Calculated properties

SrO2 (#15) was studied in HSE06, where its calculated energy band gap equals 5.12 eV. Sc4CoRu3C8 (#121) was studied in r²SCAN, where its calculated energy band gap equals 0.00 eV. Mg3Rh2Cu (P4/mmm) was studied in optB88-vdW, where its calculated energy band gap equals 0.00 eV. The (10-10) surface of Fe3Pt (#194) (11.2 Å film) was studied in r²SCAN, where its calculated energy band gap equals 0.00 eV. The (100) surface of NbSiSb (#129) (5.4 Å film) was studied in HSE06, where its calculated energy band gap equals 0.00 eV. The (001) surface of Hf4NO (#14) (14.0 Å film) was studied in LDA, where its calculated energy band gap equals 0.00 eV. Within PBEsol, Rb2TeBr4I2 (#87) is found to have a calculated energy band gap of 1.66 eV. Within HSE06, the (11-20) surface of RaSnF6 (#148) (3.8 Å film) is found to have a calculated energy band gap of 7.79 eV. The (110) surface of LaCu2F6 (#12) (3.7 Å film) was studied in HISS, where its calculated energy band gap equals 0.55 eV. Within PBEsol, the (11-20) surface of Ba2Pd6GaAs (#166) (9.9 Å film) is found to have a calculated energy band gap of 0.00 eV. Within HSE06, the (001) surface of Ti2Ga (#63) (6.8 Å film) is found to have a calculated energy band gap of 0.00 eV. TaTi5Fe2 (#115) was studied in r2SCAN+rVV10, where its calculated energy band gap equals 0.00 eV. Within HISS, Hf5S6Se4 (#12) is found to have a calculated energy band gap of 1.88 eV. Measurements on HfS1.2Se0.8 (alloy, CdI2-type layered hexagonal, P-3m1) find a band gap of 1.66 eV (300 K, optical absorption). Within HSE06, the (100) surface of CaPtCuGa2 (P4/nmm) (6.4 Å film) is found to have a calculated energy band gap of 0.00 eV. The (010) surface of KAuCl2 (#12) (14.8 Å film) was studied in mBEEF, where its calculated energy band gap equals 3.88 eV. Within HSE06, a (110) film of CdZnS2 (about 10 Å thick ({21-30} on the underlying hexagonal axes), with O for the outermost S) is found to have a calculated energy band gap of 3.05 eV. Within r²SCAN, the (110) surface of Zr4RuRh (#123) (9.3 Å film) is found to have a calculated energy band gap of 0.00 eV. Within HISS, the (100) surface of trirutile-type Li2GeF6 (9.2 Å film) is found to have a calculated energy band gap of 6.85 eV. Sr5Ga2 (#15) was studied in r2SCAN+SOC, where its calculated energy band gap equals 0.00 eV. Within HSE06+D3, a free-standing 2D crystal of WMoS4 (#7) (2 layers) is found to have a calculated energy band gap of 2.02 eV. When WMoS4 (alloy, P63/mmc) is measured, the optical gap is 1.87 eV (1 layer, reflectance contrast at room temperature). ScFeCo2C (#123) was studied in r²SCAN, where its calculated energy band gap equals 0.00 eV. Within HSE06, the (001) surface of KGaSe2 (#15) (5.4 Å film) is found to have a calculated energy band gap of 3.45 eV. The (001) surface of WAl (#129) (11.6 Å film) was studied in SOGGA, where its calculated energy band gap equals 0.00 eV. Within PBEsol, Sr3SSe2 (#71) is found to have a calculated energy band gap of 2.06 eV.